Computed values

PET-OMat-S+D3(BJ) (machine-learned potential) gives a sheet of Al2TeSe a formation energy of -0.38 eV per atom. rSCAN predicts that antifluorite Na2Se has a theoretical energy gap of 2.60 eV. r2SCAN meta-GGA gives B4N2AsP (R3m) (superlattice period 1 + 1) a DOS near E_F (about ±0.4 eV) of 0.046 states/eV per atom. r2SCAN meta-GGA gives SrNaInHg (P4/nmm) (1 + 1 superlattice) an average volume per atom of 29.2 Å3/atom. DFT (PBEsol) gives β-Mg3As2 an average volume per atom of 21.0 Å3/atom. In experiments on Mg3As2 (Pn-3m), the volume is 22.70 Å³/atom (diffraction). DFT (PBE) predicts that EuCd2SbAs (P3m1) (superlattice period 1 + 1) has a density ρ of 6.829 g cm⁻³, an avg. NN distance r_NN of 2.903 Å, an a of 4.650 Å, a c of 7.446 Å, a mean As–neighbor distance (7 nearest neighbors) of 2.965 Å and a mean Sb–neighbor distance (7 nearest neighbors) of 3.078 Å. DFT (PBEsol) gives In2AlGaO6 (R3) a theoretical energy gap of 1.88 eV. rev-vdW-DF2 gives a freestanding sheet of MoTe2 (bilayer, 180° twist, Te on top of Te) an a of 3.530 Å, an avg. NN distance r_NN of 2.729 Å, an out-of-plane distance between the outermost atoms of 11.42 Å and a center-to-center interlayer distance of 7.787 Å. PET-OMat-S (machine-learned potential) predicts that Cs2SnGeI4Br2 (Pmmm) (superlattice period 1 + 1) has an average volume per atom of 43.4 Å3/atom. PET-MAD-S 1.6 (machine-learned potential) predicts that Hf2MoWN4 (P-6m2) (superlattice period 1 + 1) has a formation energy of -1.03 eV per atom. DFT (PBE) gives TaNbAsP (Pm) (superlattice period 2 + 2) a density ρ of 9.392 g cm⁻³, an avg. NN distance r_NN of 2.558 Å, an a of 6.829 Å, a cell parameter along the b axis of 3.399 Å, a c of 12.06 Å and a β angle of the conventional unit cell of 106.3 deg. DFT-LDA predicts that a freestanding sheet of Ga2SeS (bilayer, one layer rotated by 180°, Se directly above Ga) has an interlayer binding energy E_b of the two sheets of 0.155 J m⁻². LAK gives SnSe2 (I-42d) (remark: doubtful: it includes the strain energy of another functional's geometry) a formation energy of -0.35 eV per atom. Experiment gives SnSe2 (P-3m1) a formation enthalpy of -120 kJ/mol (298 K, thermochemical tables). MACE-MPA-0 (machine-learned potential) predicts that Ni2SnBi (P-6m2) (superlattice period 1 + 1) has an incompressibility of 89 GPa. PET-OMAD-S (machine-learned potential) predicts that Al3Ga3Sb2As4 (Pm) (superlattice period 1 + 1) has a formation energy of -0.26 eV per atom. DFT (PBEsol) predicts that RhGe (Pnma) has a DOS near E_F (about ±0.4 eV) of 0.422 states/eV per atom. PBE+D3(BJ) gives BeBrCl (Pban) (superlattice period 2 + 2) an average volume per atom of 24.6 Å3/atom. DFT (PBEsol) predicts that WTeO6 (R-3) (superlattice period 1 + 1) has an average electron effective mass of 0.65 m₀. DFT-LDA gives NbMoS4 (Cm) (remark: doubtful: it includes the strain energy of another functional's geometry) a formation energy of -1.26 eV per atom. HSE06@PBE predicts that a sheet of SiSSe (two layers, turned 180°, Se over Se) has a theoretical direct band gap of 1.966 eV. DFT (PBE) predicts that In2GaAlAs4 (Pm) has an average volume per atom of 26.6 Å3/atom. DFT (PBE) predicts that Fe2CoNi2 (Cm) has a formation energy of 0.00 eV per atom. PBE+D3(BJ) gives MoSSe (P-6m2) a formation energy of -0.83 eV per atom. DFT (PBE) predicts that FeRuCo3Ni3 (P-4m2) (superlattice period 1 + 1) has an average volume per atom of 11.4 Å3/atom.